DFT results

crystal & symmetry & system & theory & remark & result & measured \\
\hline
RbLaS2 & R-3m & neutral La vacancy, simulation box of 28 atoms & evGW@r2SCAN & doubtful: a single step from semilocal orbitals may not be sound here & calculated largest gap near E$_{F}$ 3.537 eV; calculated E$_{LUMO}$ − E$_{HOMO}$ 0.817 eV & RbLaS2 (R-3m): band gap 3.84 eV (doped, band edge in photoluminescence excitation) \\
ZnS$_{2}$C$_{2}$O$_{6}$F$_{6}$ & R$\bar{3}$ & two-dimensional (2D) nanosheet, 1 ML & DFT-LDA & - & EA 1.9 eV & - \\
MgYAu2 & P63/mmc & Pb substituting for Mg, 1 in 8 & GGA-PBEsol & - & electronic DOS in a window of about ±0.4 eV centered on the Fermi energy 0.521 states/eV per atom & - \\
AlIn$_{5}$P$_{5}$As & Pm & neutral point defect Al$_{In}$ (site 5 of 5), 24-atom host supercell, chemical potentials taken from the elemental phases & rev-vdW-DF2 & doubtful: it includes the strain energy of another functional's geometry & ΔE$_{f}$ -0.9 eV & - \\